{"formula": "CaCAs2", "sg": "R-3m", "xc": "r²SCAN", "mean atomic volume [Å³/atom]": 30.0}
{"formula": "In2AlPAs2", "sg": "I-4m2", "xc": "r2SCAN+D3(BJ)", "mean atomic volume [Å³/atom]": 25.2}
{"formula": "NaNCO", "sg": "R3m", "case": "+0.5% biaxial strain in the (0001) plane", "xc": "PBEsol", "mean atomic volume [Å³/atom]": 14.3, "experimental value": "unstrained NaNCO (R3m): volume 13.93 Å³/atom (diffraction)"}
{"formula": "MoRu3", "sg": "P-6m2", "xc": "PBEsol", "mean atomic volume [Å³/atom]": 13.8}
{"formula": "NaNSiO", "sg": "R3m", "xc": "vdW-DF2", "mean atomic volume [Å³/atom]": 17.5}
{"formula": "rock-salt CaS", "case": "+0.8% biaxial strain in the (001) plane", "xc": "MACE-MPA-0 (machine-learned potential)", "mean atomic volume [Å³/atom]": 23.7, "experimental value": "unstrained CaS (Fm-3m): volume 23.03 Å³/atom (diffraction)"}
{"formula": "beta-SiC", "case": "+2% uniaxial strain along [001]", "xc": "GFN1-xTB (tight binding)", "mean atomic volume [Å³/atom]": 11.4, "experimental value": "unstrained SiC (F-43m): volume 10.35 Å³/atom (diffraction)"}
{"formula": "Pb2SnS2Se", "sg": "I4/mmm", "case": "+0.75% biaxial strain in the (001) plane", "xc": "SCAN", "mean atomic volume [Å³/atom]": 26.8}
{"formula": "4H-ZnS", "xc": "PBEsol", "mean atomic volume [Å³/atom]": 19.2, "experimental value": "volume 19.81 Å³/atom (4-layer polytype, diffraction)"}
{"formula": "rock-salt TiN", "sg": "Fm-3m", "case": "+2.4% uniaxial strain along [111]", "xc": "PET-OMAD-S (machine-learned potential)", "mean atomic volume [Å³/atom]": 9.4, "experimental value": "unstrained TiN (Fm-3m): volume 9.49 Å³/atom (diffraction)"}
{"formula": "KSnP", "sg": "P63/mmc", "xc": "r²SCAN", "mean atomic volume [Å³/atom]": 31.6}
{"formula": "AlRh", "sg": "R-3m", "xc": "LDA", "mean atomic volume [Å³/atom]": 12.8}
{"formula": "CuZnO2", "sg": "I-42d", "xc": "SevenNet-0 (machine-learned potential)", "mean atomic volume [Å³/atom]": 12.1}
{"formula": "L12 YPt3", "sg": "Pm-3m", "xc": "PBEsol", "mean atomic volume [Å³/atom]": 16.8, "experimental value": "volume 16.84 Å³/atom (diffraction)"}
{"formula": "Na2HgS2", "sg": "I4/mmm", "xc": "SevenNet-0 (machine-learned potential)", "mean atomic volume [Å³/atom]": 26.5}
{"formula": "Ta2HfC3", "sg": "I4/mmm", "xc": "MACE-MPA-0 (machine-learned potential)", "mean atomic volume [Å³/atom]": 11.6}
{"formula": "LaLiGe", "sg": "P63mc", "xc": "r²SCAN", "mean atomic volume [Å³/atom]": 23.6}
{"formula": "Heusler LiNi2Sn", "xc": "PBEsol", "mean atomic volume [Å³/atom]": 13.0, "experimental value": "volume 13.25 Å³/atom (diffraction)"}
{"formula": "WP", "sg": "P-6m2", "xc": "SevenNet-l3i5 (machine-learned potential)", "mean atomic volume [Å³/atom]": 14.5, "experimental value": "WP (Pnma): volume 14.39 Å³/atom (diffraction)"}
{"formula": "LaPd2Ge2", "sg": "I4/mmm", "xc": "PBE", "mean atomic volume [Å³/atom]": 20.1}
{"formula": "AgLa", "sg": "Pm-3m", "xc": "LDA", "mean atomic volume [Å³/atom]": 25.5, "experimental value": "volume 26.58 Å³/atom (diffraction)"}
{"formula": "LiPd2Si", "sg": "Fm-3m", "xc": "LDA", "mean atomic volume [Å³/atom]": 12.3}
{"formula": "Ge-I", "case": "at 4 GPa", "xc": "Tersoff (force field)", "mean atomic volume [Å³/atom]": 21.6, "experimental value": "Ge (Fd-3m) at ambient pressure: volume 22.64 Å³/atom (298 K, diffraction)"}
{"formula": "Ba3Sr5", "sg": "I4/mmm", "xc": "PBEsol", "mean atomic volume [Å³/atom]": 55.0}